DFT results

Q: What does DFT (LDA) give for monoclinic MnPS3 (C2/m) ((001)-plane biaxial strain: -1.5%)?
A: The calculated minimum direct band gap is 0.838 eV.
In experiments on unstrained MnPS3 (monoclinic, C2/m), the band gap is 3.0 eV.

Task: estimate the HSE06+D3(BJ) result for cubic ordered MgTe0.75Se0.25 (P-43m).
Answer: calculated minimum direct band gap 3.050 eV

Task: estimate the hybrid DFT (HSE06) result for trigonal HfSnSe4 (P-3m1).
Answer: calculated minimum direct band gap 1.644 eV

Q: What does DFT (r2SCAN) give for orthorhombic BaHgGeSe4 (Ama2) ([001], [010] shear strain component = +1.8%)?
A: The calculated minimum direct band gap is 1.637 eV.
In experiments on unstrained BaHgGeSe4 (Ama2), the band gap is 2.49 eV (powder).

Task: estimate the PBE+D3(BJ) result for MgCd2Zn3O6 (P3m1) (+2% biaxial strain in the (0001) plane).
Answer: calculated minimum direct band gap 0.285 eV

Q: What does HSE06@PBE give for monoclinic ordered GaAs0.5P0.5 (Cm) (uniaxial strain ε = -1% along [001])?
A: The calculated minimum direct band gap is 1.662 eV.
Experimentally, GaAs0.5P0.5 (alloy, F-43m) has a smallest direct gap of 2.04 eV (polycrystal, 1e+17 carriers per cm³, 300 K, electroreflectance).

Q: What does PBEsol0 give for orthorhombic ordered CsPbCl1.5I0.5Br (Pmm2)?
A: The calculated minimum direct band gap is 2.969 eV.

Task: estimate the PBE0@PBE result for GaAl4P5 (Cm) (+2% biaxial strain in the (001) plane).
Answer: calculated minimum direct band gap 3.179 eV

Q: What does GW (G0W0 from PBE) give for rhombohedral ordered AlTe0.5Se0.5 (R3m)?
A: The calculated minimum direct band gap is 2.240 eV.

Q: What does DFT-PBEsol give for orthorhombic K3TaNb2O9 (Cmmm) ((001)-plane biaxial strain: -0.8%)?
A: The calculated minimum direct band gap is 1.999 eV.

Task: estimate the HSEsol result for orthorhombic ScPb2TaO6 (Pmm2) (uniaxial strain ε = -1% along [001]).
Answer: calculated minimum direct band gap 3.740 eV

Q: What does DFT-PBE give for Cd2ZnTe3 (I-4m2) (-3% biaxial strain in the (001) plane, other dimensions held)?
A: The calculated minimum direct band gap is 0.866 eV.